Simulation summary

ordered Si0.5Ge0.5 in P-3m1, #164, +2.4% equibiaxial strain in (11-20)
functional: BLYP
lowest optical phonon frequency at Γ (imaginary shown as negative): 88.09 cm^-1

Ca4Bi2O in I4/mmm, #139
functional: DFT (PBEsol)
a-axis lattice constant: 4.695 Å
cell parameter along the c axis: 16.35 Å
volumetric mass density: 5.474 g/cm³
mean NN distance: 2.684 Å
experiment: a = 4.719 Å

K2Zn3N2Te in P6/mmm, #191, P = 1 GPa
functional: DFT (LDA)
a-axis lattice constant: 6.128 Å
volumetric mass density: 3.874 g/cm³
mean NN distance: 2.256 Å
d_min(Te–first shell): 3.538 Å
maximum distance from Te to its first-shell neighbors: 3.538 Å
ΔV/V: -2.801 %

NbS2 in P-3m1, #164
functional: PBE+D3(BJ)
volume: 18.2 Å³/atom

SrZrC2I2 in Cm, #8
functional: PBE+D3(BJ)
d_min(Zr–first shell): 2.190 Å
maximum distance from Zr to its first-shell neighbors: 2.624 Å

V2TaNbO8 in C2/m, #12, uniaxially strained by -3% along [100]
functional: DFT (PBE)
DOS near E_F (about ±0.4 eV): 0.523 states/eV per atom
electron spin polarization in an energy window around E_F: 88.41 %
maximum site-projected spin moment: 1.682 Bohr magnetons
energy relative to the unstrained structure: 4.390 meV per atom
uniaxial stress (tension positive): -3.838 GPa

NiPS3, freestanding sheet
functional: optB88-vdW
remark: doubtful
theoretical VBM–CBM gap: 0.00 eV

Hf4Al2CN in P-3m1, #164
functional: DFT (PBE)
formation enthalpy: -0.90 eV atom⁻¹

Y2Fe5Ni5 in Amm2, #38
functional: MACE-MPA-0 (machine-learned potential)
formation enthalpy: -0.17 eV atom⁻¹

Ni
functional: rSCAN
DOS near E_F (about ±0.2 eV): 1.244 states/eV per atom
Fermi velocity averaged over the Fermi surface: 3.532 10⁵ m/s
electron spin polarization in an energy window around E_F: -77.11 %
maximum site-projected spin moment: 0.814 Bohr magnetons
experiment: ordered moment 0.62 μB (for Ni, neutron scattering)

Al4TeSeS2 in P3m1, #156
functional: DFT (LDA)
theoretical VBM–CBM gap: 0.37 eV

Co3PdSiGe in Pm
functional: SevenNet-0 (machine-learned potential)
formation enthalpy: -0.34 eV atom⁻¹

ordered SnS1.25Se0.75 in Cm, #8, 46% unlike-species pairs, Cm ordering
functional: PBE+D3(BJ)
energy measured from that of the Cm ordering with an unlike-pair fraction of 33%: -1.208 meV per atom

KLaHf2O6 in P4/mmm, #123
functional: SevenNet-0 (machine-learned potential)
volume: 14.0 Å³/atom

Ga5AlP6 in Cm, #8, -2% equibiaxial strain in (001)
functional: DFT (PBE)
remark: doubtful
effective mass of electrons: 0.35 m0

W2MoO9 in Cmmm
functional: DFT (PBE)
remark: doubtful: it includes the strain energy of another functional's geometry
formation enthalpy: -2.02 eV atom⁻¹

Zn2GaAl3O8 in Cm, -3% biaxial strain in the (010) plane
functional: DFT (LDA)
effective mass of electrons: 0.33 m0

ZrVSi2 in Pmc21, #26
functional: PBE+rVV10L
remark: doubtful: it includes the strain energy of another functional's geometry
formation enthalpy: -0.58 eV atom⁻¹

In2Ga2Sb3P in R3m, #160, uniaxially strained by +3% along [11-20]
functional: DFT (PBE)
uniaxial stress (tension positive): 1.534 GPa

Heusler TiRu2Al in Fm-3m
functional: DFT (PBE)
remark: without LO-TO splitting
highest-frequency Γ mode without LO–TO splitting: 318 cm^-1

ScGaAl2N4 in P-42m, #111
functional: DFT (LDA)
hole effective mass m_h* harmonically averaged over directions: 2.682 m0

ordered MoS0.5Te1.5 in Imm2, #44
functional: r2SCAN+rVV10
effective mass of electrons: 0.61 m0

ordered Al0.5Ga0.5P in Ima2, #46
functional: PET-OMAD-S (machine-learned potential)
formation enthalpy: -0.48 eV atom⁻¹

LiVTe2 in R-3m, #166
functional: PW91
DOS near E_F (about ±0.2 eV): 0.948 states/eV per atom
Fermi velocity averaged over the Fermi surface: 1.157 10⁵ m/s
electron spin polarization in an energy window around E_F: 94.73 %
maximum site-projected spin moment: 1.972 Bohr magnetons

InLiMoO4 in Cm, #8
functional: DFT (PBE)
hole effective mass m_h* harmonically averaged over directions: 1.336 m0

ordered GaSe0.25S0.75 in P3m1, #156, +0.5% equibiaxial strain in (0001)
functional: r2SCAN+D3(BJ)
volume: 22.5 Å³/atom

CuAu-ordered GaAs0.5P0.5 in P-4m2, #115, +1% equibiaxial strain in (001)
functional: SevenNet-l3i5 (machine-learned potential)
energy relative to the unstrained structure: 1.399 meV per atom
mean in-plane stress σ_∥ (positive = tensile): 0.992 GPa

ordered Ta0.5Nb0.5O2 in P21/c, #14, +3.6% equibiaxial strain in (100)
functional: DFT (PBE)
DOS near E_F (about ±0.4 eV): 0.412 states/eV per atom

CuInI4 in P2/m, at 1.5 GPa
functional: r2SCAN+rVV10
theoretical minimum vertical band gap: 0.388 eV

Ru2Ir3Si10 in I4/mmm
functional: PET-OMat-S (machine-learned potential)
formation enthalpy: -0.42 eV atom⁻¹

LaAlO3 in I4/mcm, +3% biaxial strain in the (001) plane, other dimensions held
functional: DFT (PBE)
static dielectric constant: 44.4
experiment: unstrained LaAlO3 (phase not stated): static permittivity 23.4 (substrate, microwave)

Ge2SbAlTe5 in P3m1, #156
functional: rVV10
formation enthalpy: -0.16 eV atom⁻¹